First-principles data

1. Zn2WMoN4 (P-6m2): DFT-HSE06 calculated energy band gap 0.9 eV
2. V2Ta3Nb2C7 (R3m), under uniaxial strain of +2.4% in the [0001] direction: DFT-PBEsol atomic volume 10 Å^3/atom
3. Ta2AuNiCu2In2 (P-4m2): optPBE-vdW E_f 0.1 eV per atom
4. K2Sb2SSe3 (P1), 8 GPa: DFT-HSE06 atomic volume 24 Å^3/atom
5. C6H4BrNO (P21), 3 GPa: r2SCAN+D3(BJ) (remark: doubtful: two programs disagree under rVV10) length of lattice vector c 11.22 Å; vs expt.: C6H4BrNO (P21): a = 6.436, b = 3.837, c = 12.878 Å (single crystal, 100 K, single-crystal diffraction, on the paper's own axes)
6. FeCoSi (P63/mmc): TM (remark: doubtful: it includes the strain energy of another functional's geometry) E_f -0.4 eV per atom
7. SnGe2C3Si2 (P1), ε_biax = -2.4% in the (001) plane: PET-OMat-S (machine-learned potential) strain energy per atom 13.16 meV atom⁻¹, average in-plane stress (σxx + σyy)/2 (tensile > 0) -6.229 GPa
8. RhPdP (P4/nmm): DFT-HSE06 calculated energy band gap 0.0 eV
9. Y2Pd3ZnSi4 (P-4m2): DFT-PBEsol (remark: without LO-TO splitting) highest optical phonon frequency at Γ 382 cm-1
10. B3 BeTe, under uniaxial strain of +2.4% in the [110] direction: GFN1-xTB (tight binding) strain energy per atom 5.612 meV atom⁻¹, uniaxial stress (+ tensile, − compressive) 3.471 GPa
11. Al3B5N8 (P-6m2), 6 GPa: MACE-MPA-0+D3(BJ) (machine-learned potential) atomic volume 10 Å^3/atom
12. TaNb3Fe8 (R3m), spins ferromagnetic: mBEEF net spin moment 1.0 μB per atom
13. CsZnH3 (Pm-3m): DFT-r2SCAN density of states N(E) averaged over approximately EF ± 0.2 eV 0.069 states/eV per atom
14. ZrSi5N8 (I-4): GFN1-xTB (tight binding) (remark: doubtful) directionally averaged hole effective mass (harmonic mean) 3.253 m_0
15. Lu2CCl2 (P-3m1), on the lattice of Sc2CCl2: rVV10 c13 42.35 GPa, c33 126.9 GPa, c44 22.38 GPa, VRH Poisson's ratio 0.295
16. Hg2Zn3S4Se (I-4m2): DFT-r2SCAN E_f -0.6 eV per atom